Calculated properties

Compound; Space group; System; observed; Functional; Remark; Result
Co-Mn compound CoMn; R-3m; +2.4% shear strain between [11-20] and [0001]; -; PBEsol; doubtful; "maximum site-projected spin moment 0.000 μ_B; ΔE vs. the undeformed cell 2.671 meV/atom; shearing stress 3.531 GPa"
zirconium tantalum niobium nitride (ZrTaNbN3); C2/m; -; -; PBE; -; "mass per unit volume 10.04 g/cm3; a 5.515 Å; lattice parameter b 9.470 Å; length of lattice vector c 5.453 Å; β angle of the conventional unit cell 109.0 degrees"
aluminum molybdenum nitride (AlMoN2); P-3m1; -; -; r2SCAN; -; lowest q = 0 optical phonon frequency ν_opt (minus sign if imaginary) 236.1 1/cm
In4Sn; C2/m; -1.5% biaxial strain in the (001) plane; -; PBE; -; "a 5.537 Å; lattice parameter b 3.488 Å; mass per unit volume 7.159 g/cm3; avg. NN distance rNN 3.272 Å; shortest In–X distance (X in the first shell) 3.272 Å"
rubidium lithium manganese fluoride (Rb2LiMnF6); Fm-3m; on the lattice of K2LiMnF6; -; PBEsol; -; "DOS near EF (about ±0.2 eV) 0.440 states/eV per atom; spin polarization near the Fermi level 100 %; maximum site-projected spin moment 3.627 μ_B"
ordered Sc0.5In0.25Al0.25N; P2/m; -; -; r2SCAN; doubtful: it includes the strain energy of another functional's geometry; E_f -1.34 eV per atom
Li-Ag-In-Sn compound Li4AgInSn2; R-3m; +1.5% uniaxial strain along [11-20]; -; PBE; -; calculated band-gap energy 0.00 eV
Mn-Co-Ni compound Mn2Co3Ni3; P-4m2; -; -; revTPSS; -; net spin moment 1.47 Bohr magnetons per atom
Al1 B1 N1 P1; P-6m2; -; -; LDA; -; average volume per atom 14.0 Å^3/atom
molybdenum vanadium telluride (MoVTe4); P-6m2; -; -; PBE; -; net spin moment 0.16 Bohr magnetons per atom
ordered Sc0.5Ga0.5N; R-3m; -; -; LDA; -; average volume per atom 10.1 Å^3/atom
C; Fd-3m; +3.6% shear strain between [110] and [001]; -; SCC-DFTB (tight binding); -; "ΔE vs. the undeformed cell 14.52 meV/atom; shearing stress 22.96 GPa"
gold iron telluride (AuFeTe2); P-3m1; -; -; PBE; -; net spin moment 0.00 Bohr magnetons per atom
rhombohedral cesium germanium iodide; -; -; band gap = 1.6 eV; PBEsol; -; calculated direct gap Eg,dir 0.748 eV
CaLaFe3O7; Cmm2; -; -; r2SCAN; -; maximum site-projected spin moment 3.920 μ_B
LiOH (lithium hydroxide); P4/nmm; -; a = 3.557, c = 4.349 Å (tetragonal), density = 1.5 g/cm³ (298 K); PBE+D3(BJ); -; "a 3.507 Å; mass per unit volume 1.592 g/cm3; avg. NN distance rNN 1.295 Å; shortest O–X distance (X in the first shell) 0.970 Å; longest O–neighbour distance in the first coordination sphere 0.970 Å"
B2 Fe1 N3; R32; -2.4% biaxial strain in the (0001) plane, other dimensions held; -; rev-vdW-DF2; -; "maximum site-projected spin moment 0.686 μ_B; ΔE vs. the undeformed cell 23.44 meV/atom; average in-plane stress (σxx + σyy)/2 (tensile > 0) -18.09 GPa"
strontium titanium molybdenum telluride (Sr2TiMoTe6); P-3m1; -; -; PBEsol; -; "mass per unit volume 6.235 g/cm3; avg. NN distance rNN 2.905 Å; a 7.530 Å; length of lattice vector c 5.882 Å; mean Mo-site bond distance (CN = 8) 2.795 Å"
MoSeTe; P-3m1; -2.4% biaxial strain in the (0001) plane; -; rev-vdW-DF2; -; "a 3.336 Å; length of lattice vector c 13.72 Å; mass per unit volume 7.596 g/cm3; avg. NN distance rNN 2.595 Å; shortest Se–X distance (X in the first shell) 2.538 Å; longest Se–neighbour distance in the first coordination sphere 2.538 Å"
tetragonal pentamolybdenum trisilicide; -; -; volume = 14.17 Å³/atom (diffraction); PBE; -; average volume per atom 14.4 Å^3/atom
CdTe (cadmium telluride); I-4m2; on the lattice of MnTe; unstrained CdTe (cubic, F-43m): band gap = 1.44 eV (direct); WC; -; calculated band-gap energy 1.05 eV
Bi1 Sb1 Se1 Te2; -; free-standing 2D crystal; -; PBE; doubtful; ionisation energy 5.10 eV
CuPt-ordered GaAlAs2; R3m; -; -; LDA; -; average volume per atom 22.6 Å^3/atom
bcc bismuth; -; -; Bi (R-3m): volume = 35.07 Å³/atom (78 K, diffraction); SevenNet-l3i5 (machine-learned potential); -; average volume per atom 31.6 Å^3/atom
Co3 Ge1 Si2 Ti3; P-62m; -; -; PBE; -; DOS near EF (about ±0.2 eV) 0.773 states/eV per atom
ordered AlP0.75As0.25; Amm2; -3.6% biaxial strain in the (001) plane; -; GFN1-xTB (tight binding); -; average volume per atom 20.6 Å^3/atom
Bi1 O14 Pb4 Sb3; R-3m; -; -; PBE; -; direction-averaged hole mass mh (harmonic mean) 4.375 m_e
c-boron nitride; -; -; a = 3.616 Å (zincblende, X-ray powder diffraction), density = 3.48 g/cm³ (cubic, zincblende, theoretical density); PBE; -; "a 3.625 Å; mass per unit volume 3.461 g/cm3; avg. NN distance rNN 1.570 Å; shortest B–X distance (X in the first shell) 1.570 Å; longest B–neighbour distance in the first coordination sphere 1.570 Å"
tungsten platinum sulfide (WPtS4); P2/m; at 1.5 GPa; -; rVV10; -; calculated band-gap energy 0.00 eV
C1 P1 Ti1 W1; P-6m2; +1% uniaxial strain along [0001]; -; optB86b-vdW; -; average volume per atom 12.5 Å^3/atom
B2 MnPd; Pm-3m; -; -; WC; "not the ground state; doubtful"; mean Fermi velocity ⟨vF⟩ 5.016 10⁵ m/s
NbZr2O6; I4/mmm; +2.4% biaxial strain in the (110) plane; -; PBEsol; -; "DOS near EF (about ±0.2 eV) 0.538 states/eV per atom; ΔE vs. the undeformed cell 21.09 meV/atom; average in-plane stress (σxx + σyy)/2 (tensile > 0) 13.06 GPa"